compound & symmetry & system & experimental value & functional & remark & result \\
\hline
tetragonal TbNi₄Tl₂Si₄ & I4̄2m, no. 121 & - & - & PBE & - & formation enthalpy -0.27 eV/atom \\
tetragonal ZrGeTiSiO₈ & I4̄m2, no. 119 & at 10 GPa & - & revTPSS & - & me* 0.40 m_0 \\
tetragonal Zn₅S₂Se₂Te & I4̄m2, no. 119 & +1% uniaxial strain along [001] & - & PBEsol & doubtful & static dielectric constant κ 10.5 \\
hexagonal MoWCo₄ & P6̄m2, no. 187 & - & - & rSCAN & doubtful: the average over energy may be far from the value at the Fermi level itself, and can even change the other way & mean density of states in a window of roughly ±0.4 eV centred on EF 1.406 states/eV per atom \\
rhombohedral TiMo & R3̄m, no. 166 & at 6 GPa & - & r2SCAN & - & a 3.005 angstrom; c-axis length 12.02 angstrom; density 7.622 g/cc; mean NN distance 2.650 angstrom; shortest bond length from Mo to its first coordination sphere 2.650 angstrom; d_max from Mo to its first coordination shell 3.005 angstrom \\
trigonal LaYO₃ & P3m1, no. 156 & - & - & SevenNet-0 (machine-learned potential) & - & mean atomic volume 15.3 Å3/atom \\
hexagonal MgCo₆Ge₆ & P6/mmm, no. 191 & +1.2% uniaxial strain along [11-20] & - & r2SCAN & - & strain averaged over the two transverse directions -0.246 % \\
tetragonal Zn₄GeSi₃N₈ & P4̄, no. 81 & -0.8% biaxial strain in the (110) plane & - & LDA & doubtful & mh* (harmonic average over directions) 0.744 m_0 \\
RuV3O8 & Cmmm & - & - & PET-OMat-S (machine-learned potential) & doubtful: it relaxed to a cell whose proportions differ from the given one's by over 8% & mean atomic volume 10.4 Å3/atom \\
monoclinic ScNb₃ & P2/m, no. 10 & -1% uniaxial strain along [100] & - & PBEsol & - & mean density of states in a window of roughly ±0.2 eV centred on EF 1.319 states/eV per atom; uniaxial stress (tension positive) -0.688 GPa \\
trigonal YScAlN₃ & P3m1, no. 156 & - & - & PET-OMat-S (machine-learned potential) & - & Hill-averaged shear modulus GH 105.7 GPa; Young's modulus (Voigt–Reuss–Hill average) 266.5 GPa; C11 342.2 GPa; C12 127.2 GPa; C13 82.79 GPa; C33 400.4 GPa \\
trigonal SnSi₇C₈ & P3m1, no. 156 & +1.5% uniaxial strain along [11-20] & - & GFN1-xTB (tight binding) & - & mean atomic volume 11.6 Å3/atom \\
WC-type NbN & - & -0.5% uniaxial strain along [0001] & - & r2SCAN & - & minimum optical phonon frequency ω_min at the Γ point (imaginary modes negative) 523.6 cm-1 \\
orthorhombic Mg₃ZnO₄ & Cmmm, no. 65 & -1.2% biaxial strain in the (001) plane & - & rigid-ion Morse (force field) & - & E_strain 3.029 meV atom⁻¹; avg. in-plane stress (+ = tension) -4.368 GPa \\
WC & P63mc & - & WC (P-6m2): volume 10.38 Å³/atom (300 K, diffraction) & RPBE & - & mean atomic volume 12.8 Å3/atom \\
monoclinic Sn₄Se₅S₃ & Cm, no. 8 & +2% biaxial strain in the (010) plane, other dimensions held & - & r2SCAN & - & me* 0.35 m_0 \\
rhombohedral CdZnS₂ & R3m, no. 160 & -2% biaxial strain in the (0001) plane & - & PBE & - & a 3.924 angstrom; c-axis length 20.10 angstrom; density 4.496 g/cc; mean NN distance 2.393 angstrom; shortest bond length from S to its first coordination sphere 2.339 angstrom; d_max from S to its first coordination shell 2.539 angstrom \\
MnI₂ & - & 2D sheet & - & HSE06 & - & ionisation energy 6.52 eV \\
tetragonal Co₂Rh & I4/mcm, no. 140 & - & - & vdW-DF-C09 & - & mean density of states in a window of roughly ±0.2 eV centred on EF 1.294 states/eV per atom; electron spin polarization in an energy window around EF -33.89 %; highest spin moment of any atom 1.712 Bohr magnetons \\
tetragonal KScTi₂O₆ & I4̄2m, no. 121 & at 12 GPa & - & PBE & - & me* 1.21 m_0 \\
hexagonal Ta₃AlC₂ & P6₃/mmc, no. 194 & -2% biaxial strain in the (0001) plane & - & RPBE & - & mean density of states in a window of roughly ±0.4 eV centred on EF 0.158 states/eV per atom \\
rock-salt TiC & - & - & Poisson's ratio 0.19 (ceramic, 298 K, hot-pressed, pulse echo overlap), longitudinal speed of sound 10.03 km/s (298 K), transverse speed of sound 6.1 km/s (ceramic, 96% dense, pulse-echo ultrasonic), Debye temperature 940 K (from elastic constants, per gram-atom of alloy) & LDA & - & Poisson's ratio νH in the Hill approximation 0.215; longitudinal wave speed cL in a polycrystal 10.38 km/s; vt (polycrystal) 6.252 km/s; Debye temperature from elastic wave velocities 964.1 K \\
orthorhombic LiTaO₃ & Cmcm, no. 63 & - & LiTaO3 (R3c): volume 10.57 Å³/atom (293 K, diffraction) & PBE & - & mean atomic volume 14.4 Å3/atom \\
trigonal SrMg₂Bi₂ & P3̄m1, no. 164 & on the lattice of CaMg2Bi2 & - & TPSS & - & mh* (harmonic average over directions) 0.117 m_0 \\